crystal; space group; case; functional; volume [Å³ per atom]; experimental value
Nb2Pd3S8; P-3m1; -; rVV10; 24.7; -
HgZnAs2P2; C2; C2-ordered, unlike-pair fraction 50%; PBEsol; 21.3; -
MgHg3Se3Te; P3m1; -; r2SCAN; 30.3; -
InTi2Si; P4/mmm; -; r2SCAN; 16.6; -
BiTiBaNaO6; F-43m; under biaxial strain of -0.5% in the (001) plane; SevenNet-0+D3(BJ) (machine-learned potential); 13.5; -
HfCoF6; R-3; -; PBEsol; 15.9; -
α-arsenic(III) telluride; C2/m; under biaxial strain of -0.8% in the (100) plane; HSE06+D3; 28.3; unstrained As2Te3 (C2/m): volume 28.25 Å³/atom (diffraction)
SrRaSTe; P21/m; Pm-ordered, unlike-pair fraction 50%; PBEsol; 35.2; -
Al3Pt2; P63/mmc; -; PBEsol; 17.0; -
InF; Fm-3m; -; r2SCAN; 20.6; -
Ti6TeS; Pm; -; r2SCAN; 16.8; -
Li4Au5; I4/mmm; -; PBEsol; 15.8; -
cadmium(II) oxide; P42/mmc; -; r2SCAN; 16.2; CdO (Fm-3m): volume 12.94 Å³/atom (diffraction)
SnPb4Se2Te3; R-3m; under biaxial strain of +1.5% in the (0001) plane; r2SCAN; 32.6; -
Ni5Pt2Co; I4/mmm; uniaxial strain ε = -1.5% along [001]; PBEsol; 11.7; -
OsBaGeO6; P312; -; r2SCAN; 14.5; -
ZnBa3As2O; P4/mmm; 0.5 GPa; HSE06; 32.9; -
Y6AsP4Bi; C2/m; -; PBEsol; 23.6; -
NbCo4Pt; F-43m; -; PET-OMat-S (machine-learned potential); 12.6; -
C12H6N2O2S; P21/c; at 6 GPa; HSE06+D3; 8.8; C12H6N2O2S (P21/c) at ambient pressure: volume 10.99 Å³/atom (120 K, diffraction)
Tl3Pd2Y; P6/mmm; -; HSE06; 22.7; -
In3Ni8Ag; R3m; 10 GPa; PET-OMAD-S (machine-learned potential); 12.4; -
C5H4N2O3S2; P-1; -; rVV10; 10.9; volume 11.38 Å³/atom (293 K, diffraction)
KNaSrCaI6; R3; -; PBEsol; 42.3; -